Calculated properties

Crystal	Symmetry	System	Method	V/N [Å³ per atom]	experimental value
monoclinic CaGaAlSe₂S₂	P2₁	-	SevenNet-0 (machine-learned potential)	25.3	-
tetragonal In₄Sn₂SeS	I4̄	-	PBE0-1/3	31.5	-
hexagonal W₃MoSe₈	P6̄m2	+2.4% biaxial strain parallel to (0001)	rVV10	22.1	-
hexagonal MgSnS₂	P6₃mc	-	r²SCAN+rVV10	24.9	-
trigonal Si₂GeSn	P3m1	at 1 GPa	GFN1-xTB (tight binding)	24.2	-
O1-NiO₂	P3̄m1	ε_[11̄00] = -0.8%, uniaxial	HSE06+D3	10.1	-
cubic Zn₂PbO₄	Fd3̄m	-	PBEsol+U	11.8	-
MgCd3	I4/mmm	-	DFT (LDA)	19.9	MgCd3 (P63/mmc): volume 21.22 Å³/atom (diffraction)
hexagonal WPt₅	P6̄2m	-	EAM (force field)	15.7	-
tetragonal Tl₂GeCl₅Br	I4mm	-	DFT-HSE06	28.7	-
rhombohedral Ge₂STe	R3̄m	-	DFT-r2SCAN	23.0	-
orthorhombic RbNa₂AuO₂	Pnnm	-	DFT-r2SCAN	18.8	volume 18.90 Å³/atom (diffraction)